1. MnAl₂Sn [Cmcm, no. 63]: r²SCAN average volume per atom 17.9 A^3/atom
2. FeReF₇ [P1, no. 1]: r²SCAN+U+rVV10 average volume per atom 12.0 A^3/atom
3. AgFe₃S₅ [P2₁, no. 4]: r²SCAN average volume per atom 21.2 A^3/atom
4. LiHgPb2 [P4/mmm]: r²SCAN average volume per atom 24.9 A^3/atom
5. Ru₂VO₅ [Pmn2₁, no. 31]: r²SCAN+U average volume per atom 10.5 A^3/atom
6. Ba₃GeSe₅ [I4/mcm, no. 140]: r²SCAN average volume per atom 31.1 A^3/atom
7. V2MoO8 [Pmn21], no spin: r²SCAN+rVV10 average volume per atom 12.9 A^3/atom; vs expt.: V2MoO8 (Cmm2): volume = 13.18 Å³/atom (diffraction)
8. Rb₂AuBi [Cmcm, no. 63]: r²SCAN+rVV10 average volume per atom 38.2 A^3/atom